Benchmark for C6H12N6O9Pb (P-1)

Volume
- calculated, r2SCAN+rVV10: 9.63 Å³/atom
- measured: 9.94 Å³/atom (110 K, diffraction)